- NaLi2Sb [Fm-3m]: DFT-r2SCAN magnetic moment 0.00 μB per atom
- ErV2B6 [P6/mmm]: DFT-PBE bulk modulus 238 GPa
- CaVN2 [P21/m]: DFT-r2SCAN largest atomic moment 0.47 μB, magnetisation 0.00 T, lead of parallel spins over the best other order -39 meV per magnetic atom
- CsRbPaF7 [Cmme]: r2SCAN+rVV10 magnetic moment 0.00 μB per atom
- ordered Na0.75Li0.25 [R-3m]: DFT-r2SCAN volume 33.5 Å³ per atom
- Ba3MnGe [P4/nmm]: DFT-r2SCAN largest atomic moment 3.96 μB, magnetisation 0.04 T, size of the spin polarisation at Fermi level 19 %, lead of parallel spins over the best other order -104.3 meV per magnetic atom
- VO(OH) [P-1]: r2SCAN+U+rVV10 density 3.82 g/cm³, energy above competing phases 41 meV/atom; vs observed: VO(OH) (montroseite, Pnma): density 4 g/cm³
- LiMn2SnSe4 [I-42m]: DFT-PBE formation energy -0.54 eV per atom
- Sc4Co7Ge6 [Im-3m]: DFT-r2SCAN density 7.19 g/cm³, states at Fermi level 0.21 per eV per atom
- P2TeO7 [P1]: DFT-HSE06 calculated least direct gap 5.03 eV
- HfNbCr4 [F-43m]: DFT-r2SCAN shear modulus 80 GPa, Young's modulus 215 GPa
- FePtSb4 [P2/m]: DFT-r2SCAN lead of parallel spins with both orders on one structure -15.1 meV per magnetic atom, change of the lead of parallel spins for each 1% more volume -2.60 meV per magnetic atom, size of the moments with parallel spins over that in the opposed order 0.91, excess volume of parallel spins over the opposed order -0.35 %
- HBO2 [Pna21]: DFT-r2SCAN formation energy -1.94 eV per atom; vs observed: HBO2 (orthorhombic, form III, Pnma): formation enthalpy -791 kJ/mol (298.15 K, solution calorimetry in water)
- Mn2Pd5O12 [P2/m]: r2SCAN+U density 5.65 g/cm³, energy above competing phases 135 meV/atom
- Rb2MnTiCl6 [Pmma]: r2SCAN+U+rVV10 magnetic moment 0.00 μB per atom
- MnNbI6 [P312]: r2SCAN+U+rVV10 largest atomic moment 4.60 μB, magnetisation 0.24 T, size of the spin polarisation at Fermi level 100 %, lead of parallel spins over the best other order 10 meV per magnetic atom